DFT (LDA) predicts that orthorhombic GaN₃Sc₂ [Immm, No. 71] (remark: doubtful: it includes the strain energy of another functional's geometry) has a formation energy per atom of -1.58 eV atom⁻¹. PBE+U predicts that monoclinic CaCr₄O₇ [C2/c, No. 15] has a formation energy per atom of -2.23 eV atom⁻¹. SevenNet-0 (machine-learned potential) predicts that trigonal GeHf₂O₆ [P3̄m1, No. 164] has a formation energy per atom of -2.68 eV atom⁻¹. DFT-PBE gives orthorhombic C₄GeSn₅ [Imm2, No. 44] a formation energy per atom of 0.83 eV atom⁻¹. DFT-PBE predicts that perovskite CdCsF₃ has a formation energy per atom of -2.45 eV atom⁻¹. DFT-PBE gives cubic C₃NTi₄ [Pm3̄m, No. 221] (remark: doubtful: it includes the strain energy of another functional's geometry) a formation energy per atom of -1.13 eV atom⁻¹. PET-OMat-S (machine-learned potential) predicts that orthorhombic AlGaNP [Pmm2, No. 25] has a formation energy per atom of -0.51 eV atom⁻¹. SevenNet-l3i5 (machine-learned potential) predicts that MnP-type IrSi [Pnma, No. 62] has a formation energy per atom of -0.70 eV atom⁻¹. In experiments on it, the formation enthalpy is -127.6 kJ/mol (powder, high-temperature mixing calorimetry). DFT (LDA) predicts that rhombohedral CNZr₃ [R3c, No. 161] (remark: doubtful: it includes the strain energy of another functional's geometry) has a formation energy per atom of -1.23 eV atom⁻¹. DFT-PBE predicts that 6H-CSi has a formation energy per atom of -0.27 eV atom⁻¹. Experiment gives it a formation enthalpy of -65.2 kJ/mol (6H, 298 K). DFT-r2SCAN predicts that Hf4C3N [Pm-3m] has a formation energy per atom of -1.45 eV atom⁻¹. PET-OMat-S (machine-learned potential) gives monoclinic Ag₄CuNiSn₂ [Pm, No. 6] a formation energy per atom of 0.03 eV atom⁻¹. SevenNet-0 (machine-learned potential) gives orthorhombic KO₆Sn₂Ti [Amm2, No. 38] a formation energy per atom of -1.91 eV atom⁻¹. DFT (LDA) gives monoclinic Cl₂Mn [C2/m, No. 12] (remark: doubtful: it includes the strain energy of another functional's geometry) a formation energy per atom of -0.99 eV atom⁻¹. Experimentally, Cl2Mn (CdCl2 type, R-3m) has a formation enthalpy of -111.6 kcal/mol. MS2 predicts that tetragonal O₄SiZr [P4̄m2, No. 115] (remark: doubtful: it includes the strain energy of another functional's geometry) has a formation energy per atom of -2.72 eV atom⁻¹. Measurements on O4SiZr (α, I41/amd) find a formation enthalpy of -2031.2 kJ/mol (298 K). PBE+D3(BJ) predicts that hexagonal MoS₄Ta [P6̄m2, No. 187] has a formation energy per atom of -1.07 eV atom⁻¹. DFT-PBE gives tetragonal In₆La [P4/nbm, No. 125] (remark: doubtful: it includes the strain energy of another functional's geometry) a formation energy per atom of -0.22 eV atom⁻¹. DFT-PBE predicts that Ta2NbCo8Al [P3m1] has a formation energy per atom of -0.23 eV atom⁻¹. DFT-PBE gives AgCu2In [F-43m] a formation energy per atom of 0.07 eV atom⁻¹. MACE-MPA-0 (machine-learned potential) predicts that tetragonal Li₂S₇SrTa₂ [I4/mmm, No. 139] (remark: doubtful: it relaxed to a cell whose proportions differ from the given one's by over 8%) has a formation energy per atom of -1.14 eV atom⁻¹. MACE-MPA-0 (machine-learned potential) predicts that trigonal Nb₂Se₅Te₃W₂ [P3m1, No. 156] (remark: doubtful: it includes the strain energy of another functional's geometry) has a formation energy per atom of -0.53 eV atom⁻¹. PET-OMAD-S (machine-learned potential) predicts that rhombohedral Au₂GeLi₄Pb [R3m, No. 160] has a formation energy per atom of -0.45 eV atom⁻¹. PET-OMat-S (machine-learned potential) gives Co2PdNiAs2 [P-62m] a formation energy per atom of -0.10 eV atom⁻¹. optB86b-vdW gives hexagonal Hf₇Nb₂ [P6̄m2, No. 187] (remark: doubtful: it includes the strain energy of another functional's geometry) a formation energy per atom of 0.08 eV atom⁻¹.